rev-vdW-DF2 predicts that ZnPbS2 in P4mm (at 2 GPa) has a lattice constant a of 4.812 Å, a lattice constant c of 3.738 Å, a density of 6.458 g/cm³, a mean distance to the nearest neighbour of 2.566 Å, a shortest distance from Pb to its first shell of neighbours of 3.046 Å and a longest distance from Pb to its first shell of neighbours of 3.048 Å.
HSEsol predicts that Sr2HfRuO6 in P4/mmm (remark: doubtful) has a largest spin moment on one atom of 1.245 μB.
DFT-PBEsol gives HfTi2TaO8 in Imm2 a volume of 11 Å³ per atom.
DFT (r2SCAN) gives NaScMnO4 in Imma a largest spin moment on one atom of 2.950 μB.
MACE-MPA-0 (machine-learned potential) gives CdZn6O7 in Imm2 a shear modulus (Hill average) of 36.56 GPa, a Young's modulus (Hill average) of 99.59 GPa, a Poisson's ratio (Hill average) of 0.362, a longitudinal speed of sound in a polycrystal of 5.475 km/s, a transverse speed of sound in a polycrystal of 2.547 km/s and an elastic Debye temperature of 363.4 K.
Experiment gives MgZnO2 (alloy, P63mc) a band gap of 4.5 eV (film). DFT-PBEsol predicts that MgZnO2 in P3m1 (+1% uniaxial strain along [0001]) has a calculated smallest direct gap of 1.516 eV.
When Si0.75Ge0.25 (diamond-type random alloy, Fd-3m) is measured, the highest zone-centre phonon is 502 cm⁻¹ (film, 300 K, Raman scattering). DFT-PBE gives GeSi3 in R3m (at 1 GPa) (remark: without LO-TO splitting) a highest zone-center phonon frequency of 488 cm⁻¹.
DFT-PBE gives InGaAl2N4 in P-42m a lattice constant a of 4.598 Å, a lattice constant c of 4.593 Å, a density of 5.036 g/cm³, a mean distance to the nearest neighbour of 1.960 Å, a shortest distance from Ga to its first shell of neighbours of 1.993 Å and a longest distance from Ga to its first shell of neighbours of 1.993 Å.
Experiment gives Si3N4 (β, P63) a formation enthalpy of -1.261 eV/atom. DFT-PBEsol gives willemite-II silicon nitride a formation energy of -1.2 eV per atom.
AM05 predicts that Lu2YSc3O9 in P3m1 has a mean electron effective mass of 1.40 electron masses.
PET-OMAD-S (machine-learned potential) gives In2GaAlSb4 in Pm (-0.8% biaxial strain in the (100) plane) an energy relative to the unstrained cell of 0.803 meV/atom and a mean in-plane stress, positive in tension of -0.503 GPa.
BLYP predicts that SrSnBi2 in I4/mmm (uniaxially strained by +0.8% along [110]) (remark: doubtful: it relaxed to a cell whose proportions differ from the given one's by over 8%) has a density of states within about 0.2 eV of the Fermi level of 0.436 states/eV per atom, an energy relative to the unstrained cell of 0.179 meV/atom and a uniaxial stress, positive in tension of 0.212 GPa.
PET-OMAD-S (machine-learned potential) gives Ti2Nb3CN4 in Immm a lowest optical phonon at the zone centre (negative if imaginary) of 107.9 cm⁻¹.
GFN1-xTB (tight binding) predicts that rocksalt silver bromide (-1% equibiaxial strain in (111)) has an energy relative to the unstrained cell of 0.424 meV/atom and a mean in-plane stress, positive in tension of -0.259 GPa.
As measured, LaNi5 (P6/mmm) has a volume of 14.42 Å³/atom (diffraction). DFT-PBE predicts that CaCu5-type lanthanum pentanickel has a volume of 15 Å³ per atom.
PET-OMat-S (machine-learned potential) gives HfTi4V2N7 in R3m a lowest optical phonon at the zone centre (negative if imaginary) of 79.23 cm⁻¹.
DFT (r2SCAN) gives a free-standing 2D crystal of platinum disulfide (PtS2) an electron affinity of 4.6 eV.
optB88-vdW predicts that AlCN2 in P6_3/mmc (remark: doubtful) has a density of states within about 0.2 eV of the Fermi level of 0.315 states/eV per atom.
DFT (LDA) predicts that a sheet of Pb2Sn2I7Br (+2% biaxial strain in its plane) has a calculated band gap of 1.9 eV.
DFT (LDA) predicts that TiReSe4 in P-6m2 (at 0.5 GPa) has a net magnetic moment of 0.0 μB per atom.
DFT-PBEsol gives BaAlSi in P-6m2 (-1.5% biaxial strain in the (0001) plane) (remark: without LO-TO splitting) a highest zone-center phonon frequency of 444 cm⁻¹.
DFT (LDA) gives Be5ZnO6 in Cm a lattice constant a of 10.16 Å, a lattice constant b of 2.729 Å, a lattice constant c of 6.620 Å, a density of 3.874 g/cm³, a mean distance to the nearest neighbour of 1.647 Å and a β of the conventional cell of 105.4 °.
AM05 predicts that Cr2SbTe in P-6m2 (+2.4% equibiaxial strain in (0001)) has a volume of 20 Å³ per atom.
rSCAN gives TiRhCoAl in P4mm (remark: doubtful: it includes the strain energy of another functional's geometry) a formation energy of -0.7 eV per atom.
MACE-MPA-0 (machine-learned potential) predicts that SrCaTi2O6 in P4mm has a volume of 12 Å³ per atom.
DFT-PBEsol predicts that SnSi7C8 in Cm has a calculated band gap of 1.5 eV.
DFT-PBE predicts that rocksalt lanthanum monotelluride in Fm-3m has a density of states within about 0.2 eV of the Fermi level of 0.696 states/eV per atom and a mean Fermi velocity of 6.337 10⁵ m/s.
DFT-PBE predicts that LiBe2SiGe in P4/nmm (-1.5% biaxial strain in the (001) plane) has a strain normal to the (001) plane of 0.459 %.
PBE+D3(BJ) gives GeSiC2 in P-6m2 a lowest optical phonon at the zone centre (negative if imaginary) of 47.79 cm⁻¹ and a mean electronic relative permittivity of 9.175.
DFT-PBE gives TlTaO4 in Cmc2_1 (+1.6% biaxial strain in (001), no Poisson relaxation) an energy relative to the unstrained cell of 5.925 meV/atom and a mean in-plane stress, positive in tension of 4.343 GPa.
rigid-ion Morse (force field) predicts that cuprous oxide (Cu2O) in Pn-3m (+1.5% biaxial strain in (001), no Poisson relaxation) has an energy relative to the unstrained cell of 3.790 meV/atom and a mean in-plane stress, positive in tension of 2.992 GPa.
DFT-PBEsol predicts that ErGa2 in P6/mmm (+0.5% equibiaxial strain in (10-10)) has a calculated band gap of 0.0 eV.